Compound; Space group; experiment; Method; Remark; Volume [Å³ per atom]
cubic KHgTlTe; F-43m; -; DFT (PBEsol); -; 32
orthorhombic Ag2FeSnS4; Pmn21; Ag2FeSnS4 (I-42m): volume 22.57 Å³/atom (diffraction); DFT (PBEsol); not the ground state; 22
orthorhombic SrCaCuN; Cmcm; -; DFT (PBEsol); -; 21
La6Ag3Au; Amm2; -; MACE-MPA-0 (machine-learned potential); -; 29
orthorhombic BaPbHf2O6; Imm2; -; DFT (PBEsol); -; 14
hexagonal MgAu2Ga; P63/mmc; volume 17.91 Å³/atom (297 K, diffraction); DFT (r2SCAN); -; 18
orthorhombic Au5Cu; Amm2; -; PET-OMat-S (machine-learned potential); -; 17
tetragonal Pt3Ni5; P4/mmm; -; DFT (r2SCAN); -; 12
orthorhombic PbCaZnS3; Cmcm; -; DFT (r2SCAN); -; 23
tetragonal NbPd6Sb; P4/mmm; -; DFT (PBEsol); -; 15
trigonal HgSnSe; P3m1; -; DFT (r2SCAN); -; 29
hexagonal IrAl3; P63/mmc; -; r²SCAN-L; -; 15
monoclinic ScSnSbTe4; Cm; -; r²SCAN+rVV10; -; 32
Pb2O3; Pnma; Pb2O3 (P21/c): volume 15.28 Å³/atom (diffraction); DFT (PBEsol); -; 15
orthorhombic Ce2CoIr3B4C2; C222; -; DFT (PBEsol); -; 12
trigonal ordered Sn0.25Si0.75O2; P3m1; -; MS2; -; 19